HSE06 predicts that orthorhombic Mg1 Se2 Te2 Zn3 (Amm2) has a theoretical band gap of 2.03 eV.
r2SCAN predicts that Nb5Rh (P2/m) has a lattice constant a of 4.603 Å, a lattice constant b of 3.270 Å, a lattice constant c of 7.224 Å, a density of 9.139 g/cm³, a mean distance to the nearest neighbour of 2.781 Å and a mean distance from Rh to its 8 nearest neighbours of 2.803 Å.
PET-OMAD-S (machine-learned potential) gives orthorhombic Hf1 Pt1 Si1 (Imm2) a bulk modulus of 180 GPa.
PET-MAD-S 1.6 (machine-learned potential) predicts that cubic Ge1 Mg3 N1 (Pm-3m) (remark: without LO-TO splitting) has a highest zone-center phonon of 500 cm-1.
r2SCAN predicts that Pb4CdSTe4 (R3m) has a theoretical band gap of 0.81 eV.
HSE06 predicts that monoclinic H2 Rb1 Sn1 (C2) has a volume of 30.1 Å³/atom.
HSE06 predicts that monoclinic Ag1 F6 In1 Rb1 (C2) has a formation energy of -2.13 eV/atom.
PBEsol predicts that rhombohedral As2 Hf1 Rh2 Zr1 (R3m) has a volume of 18.3 Å³/atom.
HSE06 gives hexagonal Co3 Ni2 Pd1 (P-6m2) (-1.5% biaxial strain in the (11-20) plane) (remark: doubtful: the run may have ended in a false, metastable or unconverged electronic or spin state) a density of states within about 0.2 eV of the Fermi level of 0.362 states/eV per atom, a spin polarisation near the Fermi level of -33.01 %, a largest spin moment on one atom of 2.263 μB, an energy relative to the unstrained cell of -159.9 meV/atom and a mean in-plane stress, positive in tension of 4.406 GPa.
r2SCAN predicts that trigonal Al1 Ga2 P1 Sb2 (P3m1) (remark: without LO-TO splitting) has a highest zone-center phonon of 352 cm-1.
PBEsol+DMFT predicts that tetragonal Ir1 Mo1 Pt8 (P4/m) has a largest lasting moment of a d shell in the paramagnet of 0.078 μB, a largest instantaneous moment of a d shell of 1.788 μB and a mass enhancement of the quasiparticles of 1.012.
PBEsol gives orthorhombic Ba1 Se1 Sn1 Te1 (Pmm2) a volume of 36.0 Å³/atom.
HSE06 predicts that cubic C1 N3 Zr4 (Pm-3m) (remark: without LO-TO splitting) has a highest zone-center phonon of 558 cm-1.
r²SCAN+D3(BJ) gives orthorhombic Mo1 S4 Zr1 (Pmmn) a volume of 19.9 Å³/atom.
SOGGA predicts that CsYLuF7 (Amm2) has an electron effective mass of 0.53 m_e.
r2SCAN gives rhombohedral Al3 Ga1 P1 Sb3 (R3m) (remark: without LO-TO splitting) a highest zone-center phonon of 426 cm-1.
HSE06 gives rhombohedral Cl6 Rb3 Y1 (R-3) (remark: doubtful) a hole mass (harmonic mean over directions) of 4.745 m_e.
r²SCAN+D3(BJ) predicts that monoclinic Pt1 S1 Se2 Te1 Zr1 (Cm) has a mean distance from Se to its 3 nearest neighbours of 2.631 Å and a mean distance from Te to its 3 nearest neighbours of 2.843 Å.
PBEsol predicts that orthorhombic Ca1 Mg1 P2 Sr1 (Cmc2_1) has a lowest optical phonon at the zone centre (negative if imaginary) of 89.39 cm⁻¹.
Experimentally, Mg3NSb (Pm-3m) has a smallest direct gap of 1.3 eV (film, 295 K, optical absorption onset). GW (G0W0@PBE) gives antiperovskite Mg3NSb (at 6 GPa) a theoretical band gap of 1.38 eV.
PET-MAD-S 1.6 (machine-learned potential) predicts that Cs2Na2HgAs2 (R-3m) has a lowest optical phonon at the zone centre (negative if imaginary) of 26.36 cm⁻¹.
HSE06 gives hexagonal Al3 Co1 Sn2 Y3 (P-62m) a bulk modulus of 84 GPa.
r2SCAN predicts that monoclinic B8 Nb1 V1 (C2/m) (at 6 GPa) has a lowest optical phonon at the zone centre (negative if imaginary) of 236.4 cm⁻¹.
LDA predicts that rhombohedral F6 Fe1 Sc1 (R-3) has a magnetic moment of 0.62 μB/atom.
rMS-RPBEl predicts that MgSb2 (I4122) has a formation energy of -0.18 eV/atom.
LAK predicts that hexagonal hafnium ditelluride (P6_3mc) (-2% biaxial strain in the (0001) plane) has a density of states within about 0.2 eV of the Fermi level of 0.246 states/eV per atom.
MACE-MPA-0 (machine-learned potential) predicts that triclinic Al1 Au2 In1 Pd8 (P-1) has a shear modulus (Hill average) of 37.63 GPa, a Young's modulus (Hill average) of 103.8 GPa, a highest zone-centre vibration of the computed cell of 192.9 cm⁻¹, an energy of mixing from Pd4AuIn and Pd4AuAl in the C2/m structure of 5.791 meV/atom, a Poisson's ratio (Hill average) of 0.380 and a longitudinal speed of sound in a polycrystal of 4.029 km/s.
MS0 gives tetragonal Mn1 Nb2 (I4/mcm) a density of states within about 0.4 eV of the Fermi level of 1.018 states/eV per atom, a spin polarisation near the Fermi level of -8.49 % and a largest spin moment on one atom of 1.597 μB.
r²SCAN+SOC gives KRuF6 (P312) a largest spin moment on one atom of 2.185 μB and a largest orbital moment on one atom, in size of 0.031 μB.
PBEsol+U gives BeZn3S2TeSe (Amm2) an electron effective mass of 0.21 m_e.
MACE-MPA-0 (machine-learned potential) predicts that rhombohedral Ag1 Cu2 Sr1 (R-3m) has a bulk modulus of 44 GPa.
r2SCAN gives ZrCu4Sn (F-43m) a density of states within about 0.2 eV of the Fermi level of 0.871 states/eV per atom.